Simulation summary

K1 Na1 Te1 (P4/nmm, tetragonal) by LDA → static k value 8.3
PbAs2O6 (P-31m) by PBEsol → cell volume per atom 12.8 Å³/atom
cubic BP by r2SCAN → cell volume per atom 11.6 Å³/atom [observed: volume = 11.68 Å³/atom (diffraction)]
Ag1 Cu2 Ni1 (I4/mmm, tetragonal) by r2SCAN → ρ0λ within the basal plane 10.32 10⁻¹⁶ Ω m², (ρλ)_c 7.983 10⁻¹⁶ Ω m², Poisson's ratio from the Hill-averaged bulk and shear moduli 0.361, longitudinal wave velocity of the polycrystalline aggregate 4.781 km/s, S-wave velocity of the polycrystalline material 2.230 km/s, Debye temperature from elastic constants 321.4 K
Nb1 Ru1 Si1 (F-43m, cubic) by MACE-MPA-0 (machine-learned potential) → lowest ω_opt(Γ) (< 0 if imaginary) 233.8 cm-1
Be1 Se2 Zn1 (R3m, rhombohedral), (0001) in-plane biaxial strain of +0.5% by PBEsol (remark: without LO-TO splitting) → top zone-centre optical mode 513 cm-1
Al1 Nb1 Rh1 W1 (P4mm, tetragonal) by r2SCAN → cell volume per atom 15.5 Å³/atom
Nb (Im-3m), -3% uniaxial strain along [110] by PBE → DOS near EF (about ±0.2 eV) 1.504 states/eV per atom, average vF 5.556 10⁵ m/s